First-principles data

NbTaSi (P3m1, #156); PET-OMAD-S (machine-learned potential) (remark: without LO-TO splitting); highest-frequency Γ mode without LO–TO splitting: 457 1/cm
wurtzite BeO (P63mc); PBEsol (remark: without LO-TO splitting); highest-frequency Γ mode without LO–TO splitting: 872 1/cm; vs measured: highest zone-centre phonon 1097 cm⁻¹ (bromellite, Raman)
YInScN3 (P3m1, #156); PET-OMAD-S (machine-learned potential) (remark: without LO-TO splitting); highest-frequency Γ mode without LO–TO splitting: 599 1/cm
diiridium phosphide (Fm-3m, #225); PBEsol (remark: without LO-TO splitting); highest-frequency Γ mode without LO–TO splitting: 331 1/cm
Na3OCl (Pm-3m), +0.5% biaxial strain in the (001) plane; PBEsol (remark: without LO-TO splitting); highest-frequency Γ mode without LO–TO splitting: 415 1/cm
rock-salt rubidium chloride; PBE (remark: without LO-TO splitting); highest-frequency Γ mode without LO–TO splitting: 102 1/cm; vs measured: RbCl (Fm-3m): highest zone-centre phonon 118 cm⁻¹ (film, far-infrared transmission)
AlGaN2 (P4/mmm, #123), at 20 gigapascals; PBEsol (remark: without LO-TO splitting); highest-frequency Γ mode without LO–TO splitting: 713 1/cm
WMoC (R3m); r2SCAN (remark: without LO-TO splitting); highest-frequency Γ mode without LO–TO splitting: 654 1/cm
AgMo3 (Pm-3m, #221); r2SCAN (remark: without LO-TO splitting); highest-frequency Γ mode without LO–TO splitting: 237 1/cm
Rh3Nb (Pm-3m, #221); PBEsol (remark: without LO-TO splitting); highest-frequency Γ mode without LO–TO splitting: 221 1/cm
Al2InNAs2 (I-4m2, #119), (001) biaxial strain, ε = +1%; PBEsol (remark: without LO-TO splitting); highest-frequency Γ mode without LO–TO splitting: 423 1/cm
ZnScSb (F-43m, #216); PBEsol (remark: without LO-TO splitting); highest-frequency Γ mode without LO–TO splitting: 193 1/cm
hcp elemental ruthenium (P6_3/mmc, #194), at 3 gigapascals; GFN1-xTB (tight binding) (remark: without LO-TO splitting); highest-frequency Γ mode without LO–TO splitting: 210 1/cm
L12 Pd3Au; PBEsol (remark: without LO-TO splitting); highest-frequency Γ mode without LO–TO splitting: 211 1/cm
rock-salt LiCl (Fm-3m), +2.4% biaxial strain in the (001) plane; PBEsol (remark: without LO-TO splitting); highest-frequency Γ mode without LO–TO splitting: 249 1/cm; vs measured: LiCl (Fm-3m): highest zone-centre phonon 201 cm⁻¹ (film, far-infrared transmission)
rock-salt caesium fluoride, (001) biaxial strain, ε = -2%; PBEsol (remark: without LO-TO splitting); highest-frequency Γ mode without LO–TO splitting: 143 1/cm; vs measured: CsF (Fm-3m): highest zone-centre phonon 127 cm⁻¹ (film, far-infrared transmission)
zinc-blende indium monoarsenide, at 4.5 gigapascals; PBEsol (remark: without LO-TO splitting); highest-frequency Γ mode without LO–TO splitting: 229 1/cm; vs measured: InAs (F-43m) at ambient pressure: highest zone-centre phonon 214.8 cm⁻¹
GaAl2N3 (I4/mmm), +3% uniaxial strain along [100]; PBEsol (remark: without LO-TO splitting); highest-frequency Γ mode without LO–TO splitting: 719 1/cm
rhombohedral lanthanum gallium oxide; PBEsol (remark: without LO-TO splitting); highest-frequency Γ mode without LO–TO splitting: 697 1/cm
Mo2TaCN2 (P3m1, #156); PBEsol (remark: without LO-TO splitting); highest-frequency Γ mode without LO–TO splitting: 704 1/cm
Lu (P63/mmc); r2SCAN (remark: without LO-TO splitting); highest-frequency Γ mode without LO–TO splitting: 128 1/cm
Cd2BaP2 (P-3m1, #164); PBEsol (remark: without LO-TO splitting); highest-frequency Γ mode without LO–TO splitting: 257 1/cm; vs measured: highest zone-centre phonon 262 cm⁻¹ (powder, Raman)
HfTa2C3 (I4/mmm, #139); PBEsol (remark: without LO-TO splitting); highest-frequency Γ mode without LO–TO splitting: 653 1/cm
rock-salt silver monobromide (Fm-3m, #225), at 2 gigapascals; PBEsol (remark: without LO-TO splitting); highest-frequency Γ mode without LO–TO splitting: 100 1/cm; vs measured: AgBr (Fm-3m) at ambient pressure: highest zone-centre phonon 85 cm⁻¹ (25 K, far-infrared reflection)